DFT results

CaBiO(CO3)F (C2/m) / r2SCAN meta-GGA / volume 13 Å³ per atom [experimental value: CaBiO(CO3)F (Pmmn): volume = 12.23 Å³/atom (diffraction)]
Ca₈Hf₃GeO₁₆(001) slab (P2₁/m) / r2SCAN meta-GGA / surface energy 1.3 J/m²
CsRbHf₄Zr₄N₁₀ (P-3m1) / r2SCAN meta-GGA / energy of formation -1.7 eV per atom
MnFeAs₂ (C2/m) / r2SCAN meta-GGA / largest atomic moment 3.64 μB / magnetisation 1.06 T / size of the spin polarisation at Fermi level 27 % / lead of parallel spins over the best other order 9 meV per magnetic atom